First-principles data

A (11-20) slab of CuPt-ordered GaInSb2 (9.1 Å film) was studied in r²SCAN, where its ionization energy equals 4.8 eV.
A free-standing 2D crystal of HfS8Sn2Zr (space group Pm) (2 layers) was studied in r2SCAN+D3(BJ)-ATM, where its ionization energy equals 6.9 eV.
A (001) slab of α-cristobalite GeO2 (space group P4_12_12) (18.0 Å film) was studied in WC, where its ionization energy equals 8.0 eV.
A (11-20) slab of CdMg2O4Zn (space group R3m) (4.7 Å film) was studied in PBE+D3(BJ), where its ionization energy equals 5.0 eV.
Within PBE, a (001)-oriented film of O2Zr (about 8 Å thick, with Se for the outermost O) is found to have an ionization energy of 5.8 eV.
A (001) slab of sanmartinite (O4WZn) (7.4 Å film) was studied in optB88-vdW, where its ionization energy equals 7.9 eV.
Within HSE06@PBE, a (0001) slab of rh-In2O3 (7.3 Å film) is found to have an ionization energy of 7.9 eV. When In2O3 (Ia-3) is measured, the ionisation energy is 8.15 eV.
A free-standing 2D crystal of 3R-MoTe2 (1 layer) was studied in rev-vdW-DF2, where its ionization energy equals 5.1 eV. Experiment gives MoTe2 (P63/mmc) an ionisation energy of 4.9 eV ((0001) face, photoemission).
A (001) slab of S2Zr (space group P2_1/c) (9.3 Å film) was studied in PBEsol, where its ionization energy equals 5.4 eV. Measurements on S2Zr (P-3m1) find an ionisation energy of 6.9 eV (single crystal, (001) face, photoemission threshold).
Within PBEsol, the (001) surface of Hf2N2O (space group C2/c) (4.8 Å film) is found to have an ionization energy of 2.7 eV.
A (11-20) slab of Mg2S5Zn3 (space group R3m) (3.9 Å film) was studied in r²SCAN, where its ionization energy equals 6.6 eV.
Within PBE, the (11-20) surface of SrMg2N2 (space group P-3m1) (7.3 Å film) is found to have an ionization energy of 3.4 eV.
Within r²SCAN, the point defect Sb_{V} in a sheet of F4V (1 in 4) is found to have an ionization energy of 6.7 eV.
The (010) surface of Ga3AlAs4 (space group Cm) (7.9 Å film) was studied in PBE0@PBE, where its ionization energy equals 6.0 eV.
A sheet of 1T-HfS2 (space group P-3m1) (3 layers) was studied in r²SCAN, where its ionization energy equals 6.6 eV.
Within r²SCAN, a (11-20) slab of BiGa2Sb (space group R3m) (9.0 Å film) is found to have an ionization energy of 4.4 eV.
A free-standing 2D crystal of S3TeW2 (space group Pmn2_1) (3 layers) was studied in optB88-vdW (remark: doubtful), where its ionization energy equals 6.0 eV.
Within r²SCAN, the (110) surface of tetragonal SiS2 (space group I-42d) (13.6 Å film) is found to have an ionization energy of 7.0 eV.
A (111) slab of cubic Ag2O (10.9 Å film) was studied in HSE06, where its ionization energy equals 5.7 eV.
A (11-20) slab of 2H-CSi (space group P6_3mc) (7.7 Å film, hydrogen-capped) was studied in PBEsol, where its ionization energy equals 5.2 eV.
A free-standing 2D crystal of alpha-SeSn (space group Pnma) (1 layer) was studied in HSE06@PBE, where its ionization energy equals 4.6 eV. When SeSn (orthorhombic (GeS-type, Pnma)) is measured, the ionisation energy is 4.92 eV ((100) face, XPS secondary cut-off).
A (100) slab of Ca2MgPb2Sr (space group Pmn2_1) (5.1 Å film) was studied in PBEsol, where its ionization energy equals 1.7 eV.
Within rev-vdW-DF2, a free-standing 2D crystal of Br2Pb (space group Cmce) (3 layers) is found to have an ionization energy of 7.0 eV.
Within LAK, the (11-20) surface of AlBAs2 (space group R3m) (12.8 Å film) is found to have an ionization energy of 5.0 eV.